DFT results

Compound & Space group & System & lab value & Method & Remark & Result \\
\hline
indium cadmium gallium fluoride InCdGaF$_6$ & P312 & - & - & PET-MAD-S 1.6 (machine-learned potential) & - & volume 17 Å³ per atom \\
barium yttrium oxide Ba$_2$Y$_2$O$_5$ & C2/m & - & - & DFT-r2SCAN & - & lowest optical phonon at the zone centre (negative if imaginary) 86.55 cm⁻¹; mean lattice thermal conductivity at 300 K 4.778 W/(m K); mean lattice thermal conductivity at 300 K with a single isotope of each element 4.786 W/(m K) \\
Ba-Ni-Hg compound Ba$_2$NiHg & R3m & constrained to the Ba$_2$NiZn lattice & - & DFT-r2SCAN & - & lowest optical phonon at the zone centre (negative if imaginary) 43.46 cm⁻¹ \\
Bi$_3$SbS$_4$Te$_2$ & Pm & - & - & r²SCAN+D3(BJ) & doubtful & hole mass (harmonic mean over directions) 0.628 m_e \\
hafnium gallium carbide Hf$_2$GaC & R3m & - & - & mBEEF & - & volume 16 Å³ per atom \\
yttrium lutetium aluminum sulfide Y$_2$LuAlS$_6$ & R3 & - & - & DFT (LDA) & - & hole mass (harmonic mean over directions) 0.499 m_e \\
Ti-In compound Ti$_5$In & P$\bar{6}$2m & biaxial ε$_∥$ = +0.5%, (0001) plane & - & DFT-r2SCAN & without LO-TO splitting & highest zone-center phonon frequency 254 cm⁻¹ \\
Zn$_2$Cl$_3$Br & Pmm2 & - & - & rVV10 & - & bulk modulus 22 GPa \\
CsKO2 & C2/c & - & - & DFT-PBEsol & - & volume 22 Å³ per atom \\
Ag-Cu compound AgCu & P6$_3$/mmc & - & - & PET-OMat-S (machine-learned potential) & without LO-TO splitting & highest zone-center phonon frequency 266 cm⁻¹ \\
H$_2$CdO$_2$ & Cm & +3% biaxial strain parallel to (001), zero out-of-plane strain & - & DFT-r2SCAN & - & mean distance to the nearest neighbour 1.235 Å; shortest distance from Cd to its first shell of neighbours 2.287 Å; longest distance from Cd to its first shell of neighbours 2.469 Å \\
YTlGeBr6 & P312 & - & - & DFT-PBEsol & - & elastic constant C13 11.79 GPa; elastic constant C33 13.78 GPa; elastic constant C44 7.14 GPa; Poisson's ratio (Hill average) 0.340; longitudinal speed of sound in a polycrystal 2.278 km/s; transverse speed of sound in a polycrystal 1.122 km/s \\
aluminum niobium oxide AlNbO$_4$ & Cmmm & uniaxially strained by +3% along [100] & - & DFT-HSE06 & - & volume 10 Å³ per atom \\
NaLiSrSiO$_4$ & I$\bar{4}$ & biaxial ε$_∥$ = -3%, (001) plane & - & GW (G₀W₀@PBE) & - & computed smallest direct gap 7.454 eV \\
LuScSe$_2$O$_6$F$_2$ & Pm & - & - & SevenNet-l3i5 (machine-learned potential) & - & formation energy -2.4 eV per atom \\
NbPd3 & P63/mmc & - & NbPd3 (I4/mmm): volume = 14.90 Å³/atom (diffraction) & r²SCAN+SOC & - & volume 15 Å³ per atom \\
Ge$_3$Pb$_3$C$_2$ & Cm & - & - & AM05 & doubtful: it includes the strain energy of another functional's geometry & formation energy 0.7 eV per atom \\
inverse perovskite Ti$_3$InN & - & biaxial ε$_∥$ = +1%, (001) plane & - & DFT-r2SCAN & - & energy relative to the unstrained cell -1.342 meV/atom; mean in-plane stress, positive in tension -0.113 GPa \\
AlBSb$_2$ & P$\bar{4}$m2 & - & - & DFT-HSE06 & - & volume 23 Å³ per atom \\
Ta4Zr2C3 & P31m & - & - & DFT (LDA) & - & density of states within about 0.2 eV of the Fermi level 0.775 states/eV per atom \\
titanium carbide Ti$_3$C$_2$ & R3m & - & - & DFT-PBEsol & - & volume 12 Å³ per atom \\
Pd-Au-In compound Pd$_2$Au$_3$In$_3$ & P$\bar{6}$2m & - & - & DFT (LDA) & - & density of states within about 0.2 eV of the Fermi level 0.251 states/eV per atom \\
Rh-Cd-Hg compound Rh$_2$CdHg$_3$ & Cmmm & uniaxially strained by -1.5% along [010] & - & DFT-r2SCAN & - & density of states within about 0.2 eV of the Fermi level 0.350 states/eV per atom; energy relative to the unstrained cell 1.083 meV/atom; uniaxial stress, positive in tension -1.159 GPa \\
Ta-W compound Ta$_2$W & C2/m & - & - & DFT-PBEsol & without LO-TO splitting & highest zone-center phonon frequency 191 cm⁻¹ \\
Pd$_2$GeSb & Pmc2$_1$ & - & - & PET-OMAD-S (machine-learned potential) & - & volume 18 Å³ per atom \\
Pb$_4$GeS$_3$Se$_2$ & I4mm & - & - & DFT-r2SCAN & without LO-TO splitting & highest zone-center phonon frequency 270 cm⁻¹ \\
cubic perovskite SrNiO$_3$ & - & - & - & LAK & doubtful & spin polarisation near the Fermi level -28.67 % \\
cesium rubidium potassium hydride Cs$_2$RbKH$_4$ & Cmmm & - & - & DFT-r2SCAN & - & volume 29 Å³ per atom \\
Zr-Ti-Nb compound Zr$_2$TiNb$_6$ & Fmmm & - & - & DFT-r2SCAN & - & longest distance from Ti to its first shell of neighbours 3.318 Å \\
Rb$_2$K$_3$LiO$_2$Te & Pmm2 & - & - & SevenNet-0 (machine-learned potential) & - & volume 31 Å³ per atom \\
CuAuSn & P42/mmc & - & - & HISS+SOC & - & volume 19 Å³ per atom \\
YTaGe & P4/nmm & - & - & DFT-PBEsol & - & formation energy -0.6 eV per atom \\